DFT results

Formula & Space group & Theory & Result & experimental value \\
\hline
monoclinic C$_{17}$H$_{11}$IN$_6$ & Cc & r²SCAN+rVV10 & electron density of states mass 7.3 m_e; effective density of conduction states at 300 K 4.9e+20 per cm³; distance to the next conduction band 0.00 eV; hole mass 5.9 m_e; hole density of states mass 9.8 m_e; effective density of valence states at 300 K 7.7e+20 per cm³ & - \\
La2PdCu4Ge3 & P-4m2 & DFT-HSE06 & calculated band gap 0.00 eV & - \\
Rb2YbMgAs2 & P-4m2 & r²SCAN+SOC & valence spin splitting 34 meV; conduction spin splitting 0.00 meV & - \\
cubic HfCoRhSn & F$\bar{4}$3m & DFT-r2SCAN & permittivity at 633 nm (ε1) 22; permittivity at 633 nm (ε2) 19 & - \\
cubic Sr$_2$RhCuZn$_6$ & Fm$\bar{3}$m & DFT-r2SCAN & mean Bader charge (Sr) 1.38 e; mean Bader charge (Rh) -1.13 e; mean Bader charge (Cu) -0.66 e; mean Bader charge (Zn) -0.16 e & - \\
orthorhombic Pb$_4$Pt$_2$Sb$_2$O$_{13}$ & Imm2 & DFT-r2SCAN & volume 13.7 Å³/atom & - \\
hexagonal tungsten(IV) sulfide & P$\bar{6}$m2 & r²SCAN+rVV10 & hole mass (in the ab plane) 1.1 m_e; hole mass (along c) 0.64 m_e & WS2 (single layer, P63/mmc): hole mass = 0.4 m_e (monolayer, film, 110 K, ARPES) \\
La7Co2Bi3 & Cmmm & r²SCAN+rVV10 & resistivity times mean free path along worst axis 48.9 ×10⁻¹⁶ Ω m²; spin polarisation of current -18 % & - \\
hexagonal La$_2$Mg$_3$Zn$_3$Ge$_3$ & P$\bar{6}$2m & DFT-r2SCAN & sunlight absorbed by an opaque piece 46 %; daylight through a 10 nm film 13 %; width of hyperbolic range 0.00 eV; mean interband ε2 from 800 to 2500 nm 16 & - \\
triclinic Pb$_2$Se$_5$ & P1 & r²SCAN+rVV10 shifted to the HSE06 gap & refractive index at long wavelengths 3.64; electronic permittivity 13.3; refractive index at 589 nm 4.38; birefringence at long wavelengths 0.775; birefringence at 589 nm 1.251; onset of direct absorption at 1 per μm 0.97 eV & - \\
ScSe & P-6m2 & DFT-r2SCAN & width of hyperbolic range 0.00 eV; mean interband ε2 from 800 to 2500 nm 5.7 & - \\
trigonal Zr$_3$RuCu$_2$ & P$\bar{3}$m1 & DFT-r2SCAN & mean Bader charge (Zr) 1.39 e; mean Bader charge (Ru) -2.02 e; mean Bader charge (Cu) -1.08 e & - \\